First-principles data

Within SOGGA, MgCdO2 in R3m is found to have a volume of 13.9 Å³/atom. TiMnRhSn in F-43m (on the lattice of TiMnCoSn) was studied in mBEEF, where its net moment equals 0.00 μB/atom. PtRhCu$_6$ in P4/mmm was studied in DFT-PBEsol, where its elastic constant C33 equals 229.6 GPa, its elastic constant C44 equals 95.55 GPa, its Poisson's ratio (Hill average) equals 0.371, its longitudinal speed of sound in a polycrystal equals 4.837 km/s, its transverse speed of sound in a polycrystal equals 2.193 km/s and its elastic Debye temperature equals 320.1 K. Within DFT (LDA), NaCl-type magnesium selenide (+3% equibiaxial strain in (110)) is found to have a calculated smallest direct gap of 2.102 eV. When unstrained MgSe (zinc blende, F-43m) is measured, the band gap is 4.05 eV (300 K). Within DFT-r2SCAN, B3 beryllium telluride (+4.5% shear, axes [110] and [001]) is found to have a lowest optical phonon at the zone centre (negative if imaginary) of 438.4 cm⁻¹, a mean electronic relative permittivity of 6.897 and a long-wavelength refractive index (mean over directions) of 2.626. Experimentally, unstrained BeTe (F-43m) has a refractive index of 2.65 (at 589 nm). Experimentally, unstrained BeTe (zinc blende, F-43m) has an electronic permittivity of 7 (298 K, infrared reflection). Within vdW-DF-C09, Li$_4$AgI$_5$ in R3m is found to have an energy of formation of -1.33 eV/atom. Within DFT-r2SCAN, tetragonal yttrium oxide fluoride is found to have a volume of 13.3 Å³/atom. In experiments on YOF (R-3m), the volume is 13.10 Å³/atom (diffraction). WInO$_4$ in Cmmm (+3% equibiaxial strain in (001)) was studied in DFT-r2SCAN, where its lowest optical phonon at the zone centre (negative if imaginary) equals 104.3 cm⁻¹. GaAl$_3$N$_3$P in Amm2 was studied in PET-OMat-S (machine-learned potential), where its volume equals 13.0 Å³/atom. HfPdNiGa in F$\bar{4}$3m was studied in DFT-r2SCAN, where its energy of formation equals -0.63 eV/atom. Within PET-OMat-S (machine-learned potential), Ta$_2$NbCo$_6$Cu$_3$ in Immm is found to have a transverse speed of sound in a polycrystal of 2.259 km/s and an elastic Debye temperature of 326.9 K. Within mBEEF, Pd$_5$Cu in P$\bar{6}$2m (remark: doubtful) is found to have a density of states within about 0.2 eV of the Fermi level of 1.811 states/eV per atom.